We ran vdW-DF-C09 on GeSi2O6 in C2 and found that its cell volume per atom is 12.1 Å3/atom. In the lab, unstrained AlRbO2 (Fd-3m) shows a volume of 15.47 Å³/atom (diffraction). When AlRbO2 in Fd-3m, #227 (+2.4% biaxial strain parallel to (001)) is calculated with PET-OMAD-S (machine-learned potential), the cell volume per atom is 16.5 Å3/atom. When Pt10HfCa in P6/mmm, #191 is calculated with PET-OMat-S (machine-learned potential), the lowest Γ-point phonon frequency excluding acoustic modes (imaginary reported as negative) is -51.63 1/cm. When VMoSeTe3 in P-3m1 (on the lattice of WMoSeTe3) is calculated with RPBE, the density of states N(E) averaged over approximately EF ± 0.4 eV is 0.260 states/eV per atom, the DOS spin polarization near EF is -25.11 % and the largest local magnetic moment (spin contribution) is 1.139 μB. We ran PBE on Sc7YN8 in P2/m, #10 (-1.5% biaxial strain parallel to (001)) and found that its calculated bandgap energy is 0.00 eV. When SnAu4Sb in R3, #146 (pressure: 8 GPa) is calculated with r2SCAN (remark: doubtful), the longest Sb–X distance (X = first-shell neighbor) is 3.600 Å. When FeBC in P63mc, #186 (-1% biaxial strain parallel to (11-20)) is calculated with PBE, the cell volume per atom is 7.9 Å3/atom. When BaSnN2C2S2Cl2 in Pm (+0.8% biaxial strain in the (001) plane) is calculated with HSE06@PBE (remark: doubtful: the step to a band edge, which was taken from another method's bands, may not hold here), the calculated bandgap energy is 3.42 eV. We ran PBEsol on In7PAs6 in R3 (-1.5% biaxial strain in the (11-20) plane) and found that its lattice parameter c is 10.33 Å, its mass density is 5.584 g/cc, its mean nearest-neighbor separation is 2.587 Å, its distance from indium to the closest atom in its first coordination shell is 2.538 Å, its longest In–X distance (X = first-shell neighbor) is 2.631 Å and its lattice strain Δd/d0 of the (11-20) planes is 1.210 %. When NbTa3O10 in Pm, #6 is calculated with PBE0@PBE, the calculated bandgap energy is 4.61 eV. We ran rev-vdW-DF2 on TiMnO2Br2 in Pmm2, #25 (+1% biaxial strain parallel to (001)) and found that its cell volume per atom is 18.9 Å3/atom. When ReMo3S4Se4 in Pm, #6 ((001) biaxial strain, ε∥ = +2.4%, ε⊥ = 0) is calculated with PBE, the calculated bandgap energy is 0.00 eV. We ran revPBE+D3(BJ) on AlB3N3As in P3m1, #156 and found that its density of states N(E) averaged over approximately EF ± 0.2 eV is 0.212 states/eV per atom. When ZnSiN2 in P3m1, #156 is calculated with revPBE, the formation energy from the elements is -0.46 eV per atom. We ran PBEsol on InZn4As3 in P4/mmm and found that its mass density is 6.166 g/cc, its mean nearest-neighbor separation is 2.626 Å, its lattice parameter a is 4.034 Å, its lattice parameter c is 9.948 Å and its average of the 20 shortest interatomic distances from the In site is 3.706 Å. We ran Stillinger-Weber (force field) on Cd3Hg3S4Se2 in Cm (-0.8% uniaxial strain along [100]) and found that its E_strained − E_unstrained is 0.414 meV/atom and its uniaxial tensile stress (negative in compression) is -0.634 GPa.